Calculated properties

crystal & space group & system & experiment & method & remark & highest zone-center phonon frequency [cm⁻¹] \\
\hline
FeNbO4 & Cmmm & - & FeNbO4 (monoclinic, P2/c): highest zone-centre phonon = 818 cm⁻¹ (Ag, highest Raman-active mode, Raman spectroscopy) & MACE-MPA-0 (machine-learned potential) & not the ground state; without LO-TO splitting & 741 \\
Sb3S2 & I4/mmm & - & - & r2SCAN+rVV10 & without LO-TO splitting & 217 \\
MoTi5 & P-1 & - & - & r2SCAN meta-GGA & without LO-TO splitting & 250 \\
TlLi2AsBr6 & R-3 & - & - & DFT (PBEsol) & without LO-TO splitting & 283 \\
BaHfAu2Ga2 & P-6m2 & - & - & DFT (PBEsol) & without LO-TO splitting & 202 \\
Na2HfSeO6 & R-3 & on the lattice of Na2HfTeO6 & - & DFT (PBEsol) & without LO-TO splitting & 755 \\
Au2Mg2Ba & I4/mmm & - & - & DFT (PBEsol) & without LO-TO splitting & 257 \\
Pt3Ba & R-3m & - & - & r2SCAN meta-GGA & without LO-TO splitting & 163 \\
ZnAg5 & Pmmm & - & - & r2SCAN meta-GGA & without LO-TO splitting & 164 \\
Zr2PdAu3Al2 & P3m1 & - & - & EAM (force field) & without LO-TO splitting & 241 \\
Ba2AlNbO6 (barium aluminum niobate) & Fm-3m & +1.2% strain applied along the [111] axis & - & r2SCAN meta-GGA & without LO-TO splitting & 753 \\
In5PSb4 & R3m & +3% biaxial strain in the (0001) plane & - & DFT (PBEsol) & without LO-TO splitting & 283 \\
TlPbRbBr6 & P312 & +1.5% biaxial strain parallel to (11-20), zero out-of-plane strain & - & DFT (PBEsol) & without LO-TO splitting & 142 \\
Al5Ta3 & Cmmm & - & - & GAM & without LO-TO splitting & 377 \\
GaRhRuZr & F-43m & [110], [001] shear strain component = +1.12% & - & r2SCAN meta-GGA & without LO-TO splitting & 219 \\
WVNbTi & F-43m & (001) plane strained biaxially by -0.75% & - & HSE06 hybrid DFT & without LO-TO splitting & 231 \\
AgGaS2 (silver thiogallate) & R3m & - & AgGaS2 (I-42d): highest zone-centre phonon = 368 cm⁻¹ (a transverse E mode) & DFT (PBEsol) & without LO-TO splitting & 370 \\
Ag4Rb3KSe4 & I4mm & [001], [110] shear strain component = +3.6% & - & r2SCAN meta-GGA & without LO-TO splitting & 142 \\
Ga3InP2Sb2 & P-4m2 & -3% biaxial strain parallel to (001), zero out-of-plane strain & - & DFT (PBEsol) & without LO-TO splitting & 346 \\
In2Ga2As3Sb & P3m1 & +0.5% biaxial strain in the (0001) plane & - & PET-OMat-S (machine-learned potential) & without LO-TO splitting & 233 \\
Sc2Ca2O5 & C2/m & - & - & DFT (PBEsol) & without LO-TO splitting & 579 \\
MnZrF6 (manganese hexafluorozirconate) & R-3 & - & - & PET-OMat-S (machine-learned potential) & without LO-TO splitting & 618 \\
RhPdZnAl & P4mm & at 3 GPa & - & DFT (PBEsol) & without LO-TO splitting & 340 \\
D03 GaFe3 & Fm-3m & [001], [110] shear strain component = +2.25% & - & SevenNet-l3i5 (machine-learned potential) & without LO-TO splitting & 247 \\